Simulation summary

We ran r2SCAN+rVV10 on LaInSb [C2/m, No. 12] (spin polarization neglected) and found that its volume is 31.9 Å³ per atom.
When the (0001) surface of Co3Ir [R-3m] (slab: large) is calculated with r²SCAN, the adsorption energy of H by r2SCAN is -0.21 eV, the adsorption energy of S by r2SCAN is -1.29 eV and the adsorption energy of H less that of S by r2SCAN is 1.09 eV.
When the (001) surface plane of TlSrPb2SnV3O12 [P-1, No. 2] is calculated with r²SCAN, the ionization potential is 6.45 eV.
We ran HSE06 on MgNiIn4Al4F30 [P-1, No. 2] and found that its theoretical least direct gap is 3.86 eV.
We ran r²SCAN on Ta2Ir3Zn2 [I4/mmm] and found that its energy of formation is -0.51 eV per atom.
We ran r²SCAN on Sc2ZrNi2CuSn3 [Imm2, No. 44] and found that its mean energy of a set of vacancies is 2.47 eV.
When the (111) surface plane of CaYPd6B [F-43m, No. 216] is calculated with r²SCAN, the surface energy is 1.37 J/m².
We ran RPBE on the (101) surface plane of PrNiSb2 [P4/nmm, No. 129] (remark: on (101), nearest to Ni and Pr) and found that its barrier to splitting adsorbed CO in RPBE is 2.17 eV, its barrier to splitting gaseous CO in RPBE is 0.90 eV and its transition-state energy for splitting CO in RPBE is 0.90 eV.
We ran r²SCAN on Cd4Ti5N4 [P-3m1, No. 164] and found that its density is 7.08 g/cm³, its energy above competing phases is 23 meV/atom, its cohesive energy is 4.85 eV/atom and its states at Fermi level is 0.48 per eV per atom.
When a neutral O monovacancy in normal spinel Mg2TiO4 [Fd-3m, No. 227] is calculated with r²SCAN, the change of the net moment by a vacancy is 0.00 μB.
When BaAcSiO3N [Pnma] is calculated with SCAN, the density is 7.03 g/cm³.
We ran r²SCAN on Hf3ZrC4 [Cmmm, No. 65] and found that its shear modulus is 190 GPa and its Young's modulus is 451 GPa.
When the (210) surface plane of LaPd3Se4 [Pm-3n, No. 223] is calculated with r²SCAN, the surface energy is 0.77 J/m².
When CaY4AgAlBi [Fmmm, No. 69] is calculated with r²SCAN, the energy above competing phases is 35 meV/atom and the states at Fermi level is 0.70 per eV per atom.
We ran r²SCAN on the (012) surface of PaTaC2 [Pnma] and found that its work function is 2.70 eV.
We ran RPBE on the (001) surface of Fe2Al3 [I4/mmm] (remark: on (001), next to Al, at a higher saddle than the lowest, with the bond at 1.21 Å) and found that its transition-state energy for splitting N2 in RPBE is 1.51 eV.
When the (01-12) surface plane of SrCa3P2I2 [R-3m, No. 166] is calculated with r²SCAN, the surface energy is 0.42 J/m².
We ran HSE06 on CdAl2SiN4 [Cmc21] and found that its volume is 11.1 Å³ per atom.
We ran r2SCAN+rVV10 on InS [P63/mmc, No. 194] and found that its density is 4.61 g/cm³, its energy above competing phases is 14 meV/atom and its cohesive energy is 3.54 eV/atom. Experiment gives InS (orthorhombic, Pnnm) a density of 5.2 g/cm³ (298 K).
When TlAg13In7Ga7O28 [P3, No. 143] is calculated with HSEsol, the energy of formation is -1.18 eV per atom.
When NbW2S5Cl [R3m, No. 160] is calculated with an optimally tuned hybrid (PBE-based, with a spin-orbit correction), the theoretical excess of the least direct gap over the band gap, by the optimally tuned hybrid is 0.67 eV.
When LiCuP2N4 [I-4, No. 82] is calculated with HSE06, the theoretical band gap is 3.25 eV.
When the (10-11) surface of TaNi4Be [R3m] (no spin) is calculated with r²SCAN, the surface energy is 2.54 J/m².
We ran r²SCAN on KBaBiSnO6 [F-43m] and found that its density is 6.95 g/cm³, its cohesive energy is 4.38 eV/atom and its states at Fermi level is 0.11 per eV per atom.
When TaW2Mo2 [P4/mmm, No. 123] (spin polarization neglected) is calculated with r²SCAN, the density is 15.25 g/cm³, the cohesive energy is 7.13 eV/atom and the states at Fermi level is 0.383 per eV per atom.
When Li2Hf3N4 [P63mc, No. 186] is calculated with r²SCAN, the energy of formation is -1.56 eV per atom.
When Mg4TiGe3O12 [R-3, No. 148] is calculated with r²SCAN, the density is 4.69 g/cm³, the energy above competing phases is 20 meV/atom and the cohesive energy is 5.42 eV/atom.
When the (211) surface plane of Al4BiSb3 [I-42m, No. 121] is calculated with r²SCAN, the surface energy is 0.67 J/m².
When Y2Zr3C2N3 [I4/mmm, No. 139] is calculated with r²SCAN, the bulk modulus is 206 GPa.
We ran r2SCAN+rVV10 on CdIn4As4Te [P-3m1, No. 164] and found that its density is 5.62 g/cm³, its cohesive energy is 2.95 eV/atom and its states at Fermi level is 0.216 per eV per atom.
We ran an optimally tuned hybrid with spin-orbit coupling on tetragonal SrTiO3 [I4/mcm, No. 140] and found that its theoretical band gap is 3.65 eV. When it is measured, the band gap is 3.26 eV (perovskite, single crystal, 3 K, optical absorption).
When Si2C2H [P3m1, No. 156] is calculated with r2SCAN+rVV10, the net moment is 0.00 μB per atom.